Computed values

Formula, Symmetry, System, Method, Remark, Result, observed
zinc blende mercury telluride, -, uniaxial [110] strain of -1%, PBEsol+D3(BJ), -, volume 33.2 Å³/atom, unstrained HgTe (F-43m): volume = 33.85 Å³/atom (diffraction)
MgAg2SnS4 (magnesium silver tin sulfide), No. 111, -3% (001) biaxial strain, r²SCAN+D3(BJ)-ATM, -, volume 23.1 Å³/atom, -
La-Ag-Cu-Ga compound LaAgCuGa3, No. 187, -, PBEsol, -, "density of states within about 0.2 eV of the Fermi level 0.307 states/eV per atom; Drude plasma energy (mean over directions) 5.124 eV; Drude plasma energy (in the basal plane) 5.177 eV; Drude plasma energy (along c) 5.017 eV; resistivity times mean free path, ρλ (mean over directions) 14.49 10⁻¹⁶ Ω m²; resistivity times mean free path, ρλ (in the basal plane) 14.08 10⁻¹⁶ Ω m²", -
PtCl2Br2, No. 10, -, r²SCAN+D3(BJ), doubtful; without LO-TO splitting, highest zone-center phonon 331 cm-1, -